We ran DFT-r2SCAN on Ba2LaRuO6 [R-3] (-2% uniaxial strain along [11-20]) (remark: not the ground state) and found that its volume per atom is 15.6 Å³ per atom. In the lab, unstrained Ba2LaRuO6 (P-1) shows a volume of 15.59 Å³/atom (diffraction).
When Ru3TiAl2 [P-3m1] is calculated with DFT (LDA), the formation energy per atom is -0.71 eV/atom.
When NiPtAl2 [P4/mmm] (-1.6% uniaxial strain along [001]) is calculated with DFT-r2SCAN, the frequency of the lowest Γ-point optical mode (negative values denote imaginary frequencies) is 114.2 1/cm.
We ran DFT (LDA) on ScBr<sub>2</sub>Cl [C2/m] (remark: doubtful: it includes the strain energy of another functional's geometry) and found that its formation energy per atom is -2.15 eV/atom.
We ran PET-MAD-S 1.6 (machine-learned potential) on CuCd<sub>2</sub>Ti<sub>6</sub> [Fmmm] (+1.5% uniaxial strain along [010]) and found that its volume per atom is 17.2 Å³ per atom.
When InGa3PSb3 [P3m1] (-1% uniaxial strain along [1-100]) is calculated with DFT-PBEsol, the frequency of the lowest Γ-point optical mode (negative values denote imaginary frequencies) is 29.19 1/cm.
When lime (CaO) (-1.6% biaxial strain in the (111) plane) is calculated with DFT-r2SCAN, the cell parameter a is 4.759 Å, the calculated density is 3.458 g/cm³, the mean nearest-neighbour distance is 2.379 Å, the minimum first-shell coordination distance d<sub>min</sub> of O is 2.379 Å, the maximum first-shell bond length around oxygen is 2.379 Å and the ε<sub>⊥</sub> (normal to the (111) plane) is 0.920 %. As measured, unstrained CaO (fcc, Fm-3m) has a = 4.811 Å (298 K). As measured, unstrained CaO (lime, cubic, Fm-3m) has a density of 3.32 g/cm³.
We ran r²SCAN+rVV10 on BP [P-6m2] (-3% uniaxial strain along [1-100]) and found that its cell parameter a is 3.137 Å, its lattice parameter c is 7.377 Å, its calculated density is 2.165 g/cm³, its mean nearest-neighbour distance is 1.813 Å, its minimum first-shell coordination distance d<sub>min</sub> of P is 1.813 Å and its maximum first-shell bond length around phosphorus is 1.838 Å. Measurements on unstrained BP (F-43m) find a density of 2.971 g/cm³.
We ran SevenNet-l3i5+D3(BJ) (machine-learned potential) on Be2Zn2TeS3 [Pm] and found that its shear sound speed (polycrystalline) is 2.845 km/s and its θ<sub>D</sub> from the mean sound velocity is 356.9 K.
When AlIn<sub>2</sub>Sc<sub>2</sub>N<sub>5</sub> [R-3m] (at 1.5 GPa) is calculated with DFT-PBEsol, the frequency of the lowest Γ-point optical mode (negative values denote imaginary frequencies) is 95.68 1/cm, the isotropic average of the lattice thermal conductivity tensor at 300 K is 8.905 W/m-K, the κ<sub>ph</sub>(300 K) perpendicular to the c axis is 10.03 W/m-K, the c-axis lattice thermal conductivity at 300 K is 6.655 W/m-K and the direction-averaged lattice contribution to the thermal conductivity at 300 K with every element isotopically pure is 8.913 W/m-K.
We ran HSE06+D3(BJ) on TaNbF8 [Cmmm] (remark: doubtful) and found that its average electron effective mass is 0.84 m_e.
When AuLaSbH [P3m1] is calculated with DD-r²SCANH, the calculated energy band gap is 0.57 eV.
When TiZrGe [I4/mmm] is calculated with DFT-HSE06, the volume per atom is 17.9 Å³ per atom.
When Cu<sub>6</sub>PdGe [P-6m2] is calculated with DFT (LDA), the N(E) within ~0.2 eV of E<sub>F</sub> is 0.269 states/eV per atom.
When MgSr2Zn [Fm-3m] is calculated with MACE-MPA-0 (machine-learned potential) (remark: without LO-TO splitting), the maximum zone-center phonon frequency (no LO-TO splitting) is 160 1/cm.
When InHg<sub>2</sub>AgS<sub>4</sub> [I-42m] (+3% uniaxial strain along [001]) is calculated with DFT-HSE06, the calculated E<sub>g</sub> (direct) is 0.924 eV, the strain energy E<sub>s</sub> is 2.015 meV/atom and the uniaxial normal stress (compression negative) is 0.885 GPa.